Hg3ZnTe4 in Amm2 by r2SCAN+D4 → calculated band-gap energy 0.00 eV
cubic BaSrHfNbO6 in #216 by DFT-PBEsol → calculated band-gap energy 0.00 eV
trigonal W5TiN6 in #156 by AM05 → density of states within about 0.4 eV of the Fermi energy 0.581 states/eV per atom
cubic NbCd3 in #221 by PET-OMAD-S (machine-learned potential) → longitudinal acoustic velocity (polycrystalline average) 4.360 km s⁻¹, polycrystalline transverse sound velocity 2.375 km s⁻¹, θD from the mean sound velocity 295.9 K
tetragonal CuBS2 in #122, +2% biaxial strain parallel to (110) by HSE03 → calculated band-gap energy 2.67 eV; vs observed: CuBS2 (I-42d): optical gap 3.61 eV (at an unstated temperature, by diffuse reflectance, on a powder)
orthorhombic Li2InCl3 in #71 by MACE-MPA-0 (machine-learned potential) → volume per atom 23.1 Å³ per atom
monoclinic CoInO4 in #14 by hybrid DFT (HSE06) → volume per atom 10.3 Å³ per atom
orthorhombic In3AlPAs3 in #25, external pressure of 1 GPa by DFT (LDA) → calculated Eg^dir 0.388 eV
trigonal CaAg2Se2 in #164 by vdW-DF2 → θD from the mean sound velocity 206.9 K
tetragonal Ti2Mn2AlGa3 in #107 by MACE-MPA-0 (machine-learned potential) → bulk modulus B 117 GPa
rhombohedral InGa3Sb2As2 in #160 by PET-MAD-S 1.6 (machine-learned potential) → volume per atom 27.3 Å³ per atom
rhombohedral Cd3Zn2SeTe4 in #160 by DFT (r2SCAN) → CBM effective mass 0.10 m_e